First-principles data

paraelectric TaLiO₃ by DFT-r2SCAN => E_f -2.9 eV atom⁻¹ [expt.: TaLiO3 (rhombohedral, R3c): formation enthalpy = -1416 kJ/mol (powder, 298 K, oxide melt solution calorimetry with thermochemical cycle)]